Simulation summary

We ran r²SCAN+rVV10 on zinc-blende HgSe [F-43m] (remark: without LO-TO splitting) and found that its maximum zone-center phonon frequency (no LO-TO splitting) is 121 1/cm. Measurements on it find a highest zone-centre phonon of 133 cm⁻¹ (90 K, Raman scattering).

We ran revPBE+D3 on trigonal As$_2$Mn$_2$Sr [P$\bar{3}$m1] (remark: in its own antiferromagnetic order) and found that its magnetic moment per atom is 0.00 μB per atom.

We ran r²SCAN+D4 on uvarovite (Ca$_3$Cr$_2$O$_{12}$Si$_3$) and found that its a-axis length is 11.972 Å. Experimentally, it has a = 11.999 Å (garnet, 299 K, X-ray diffraction).

When Cs2AgF4 [Cmce] is calculated with HSE06, the calculated direct gap E$_g$^dir is 3.34 eV.

We ran LDA on hexagonal B$_{12}$Ga$_3$IK$_3$S$_{12}$Sm [P6$_3$22] and found that its a-axis length is 12.755 Å and its cell length c is 9.037 Å. Experiment gives it a = 12.921, c = 9.318 Å (293 K, diffraction).

We ran LDA on YAg [Pm-3m] and found that its a-axis length is 3.539 Å. As measured, YAg (Pm-3m) has a = 3.62 Å (CsCl type, 298 K).

We ran r²SCAN with independent particles and HSE06's gap on scheelite-type CaO$_4$W (at the r2SCAN geometry) and found that its high-frequency dielectric constant is 3.91. Experiment gives it an electronic permittivity of 3.75 (scheelite, along c).

When ilmenite (FeO$_3$Ti) is calculated with HSEsol, the ΔE$_f$ is -2.63 eV per atom. When it is measured, the formation enthalpy is -297.9 kcal/mol (ilmenite, 298 K).

When pyrochlore Y2Ti2O7 [Fd-3m] is calculated with PBE0, the maximum Gamma-point phonon wavenumber with the LO-TO correction is 803 1/cm.

We ran optB88-vdW on cubic AlNi$_2$Zr [Fm$\bar{3}$m] and found that its μ$_{spin}$(Ni) is 0.00 Bohr magnetons.

We ran r²SCAN+D4 on rhombohedral B$_8$Ce$_{15}$N$_{25}$ [R$\bar{3}$c] and found that its V/N is 12.6 Å³/atom. Experiment gives it a volume of 13.38 Å³/atom (diffraction).

We ran OFR2 on chalcopyrite CdSnAs2 [I-42d] and found that its ΔE$_f$ is -0.16 eV per atom. As measured, it has a formation enthalpy of -60.7 kJ/mol.

When CsLu7S11 [Cmce] (on the r2SCAN+rVV10 structure) is calculated with LC-ωPBE, the calculated energy band gap is 7.56 eV.

We ran HSE06+D3 on C15 Cu$_2$Mg and found that its a-axis length is 6.900 Å. In the lab, it shows a = 7.04 Å (Cu2Mg type (C15)).

We ran BLYP on AuI [P42/ncm] (remark: it relaxed far from the starting structure) and found that its calculated energy band gap is 2.81 eV.

When orthorhombic I is calculated with HSEsol, the calculated energy band gap is 1.81 eV. As measured, I (Cmce) has a band gap of 1.24 eV.